First-principles data

formula	symmetry	system	theory	remark	result	expt.
Ge3Si3N8	C2	-	HSE06@PBE	-	computed E_gap 4.33 eV	-
Ti4AgCu3	Amm2, orthorhombic	(001) biaxial strain, ε = +1%	EAM (force field)	doubtful: it relaxed to a cell whose proportions differ from the given one's by over 8%	mean atomic volume 15.7 Å3/atom	-
rock-salt VC	Fm-3m, cubic	(001) biaxial strain, ε = +1%	rev-vdW-DF2	-	computed E_gap 0.00 eV	unstrained VC (NaCl type, Fm-3m): band gap 0 eV (a metal, no gap)
InAlSb2	P3m1, trigonal	(0001) biaxial strain, ε = -0.5%	PET-OMAD-S+D3(BJ) (machine-learned potential)	without LO-TO splitting	highest phonon wavenumber at q = 0 (without LO–TO splitting) 311 cm^-1	-
Hg3Zn2SeTe4	R3m	-1.5% biaxial strain in the (0001) plane	Stillinger-Weber (force field)	-	mean atomic volume 29.7 Å3/atom	-
Hf3CrN4	C2/m, monoclinic	-	MACE-MPA-0 (machine-learned potential)	-	bulk modulus B 216 GPa	-
WMoS4	-	two-dimensional structure, under an in-plane biaxial strain of +2%	LDA	-	VBM depth below vacuum 5.95 eV	-
ThCdSe3	Cmcm, orthorhombic	-	r²SCAN	doubtful: it includes the strain energy of another functional's geometry	ΔHf -1.48 eV/atom	-
Ba2TiMoO6	P4/mmm	-	PBE	-	mean atomic volume 13.3 Å3/atom	-
cubic Mg2Si	-	-	BLYP+D3(BJ)	-	ΔHf -0.22 eV/atom	formation enthalpy -0.23 eV/atom
Al5PAs4	I-4, tetragonal	using the Ga5PAs4 cell parameters	LDA	-	mean distance to the closest neighbouring atom 2.387 Å; ⟨d⟩ from the Al site to its 4 NNs 2.410 Å	-
Sc2BiRuO6	R3, rhombohedral	-	PBE	-	total magnetic moment per atom 0.10 μ_B/atom	-
GaSc2N3	I4/mmm, tetragonal	-	PET-MAD-S 1.6 (machine-learned potential)	-	bulk modulus B 199 GPa	-
Ba2OTe	R-3m, rhombohedral	-	LDA	-	direction-averaged hole mass mh (harmonic mean) 0.466 m0	-
Ge2Bi2STe4	Cm, monoclinic	-	PET-OMAD-S (machine-learned potential)	-	ΔHf -0.11 eV/atom	-
TaNbCo6	P4/mmm, tetragonal	(001) biaxial strain, ε = -1.6%	PBEsol	-	mean atomic volume 11.4 Å3/atom	-
RuCuAl2	P4/mmm	-2% biaxial strain in the (100) plane	PBEsol	-	mean atomic volume 12.9 Å3/atom	-
VNb2CN2	P3m1, trigonal	-	r²SCAN	-	DOS within ~0.2 eV of EF 0.543 states/eV per atom	-
SiC	P63/mmc, hexagonal	-	r²SCAN+D3(BJ)	doubtful: it includes the strain energy of another functional's geometry	energy relative to the P3m1 phase 830.6 meV/atom	-
fluorite IrO2	Fm-3m, cubic	-	LDA	doubtful: it includes the strain energy of another functional's geometry	ΔE relative to the rutile structure 440.0 meV/atom	-
HgCdTe2	Ima2, orthorhombic	-	rev-vdW-DF2	-	total energy with respect to the P-4m2-ordered phase -0.436 meV/atom	-
HfNb4VN6	P3m1, trigonal	-	PBE	doubtful: it includes the strain energy of another functional's geometry	ΔHf -1.08 eV/atom	-
Tl4AsF	R-3m	-	PBEsol	-	ΔHf -0.42 eV/atom	-
fluorite-type CoSi2	Fm-3m, cubic	-	LDA	without LO-TO splitting	highest phonon wavenumber at q = 0 (without LO–TO splitting) 348 cm^-1	-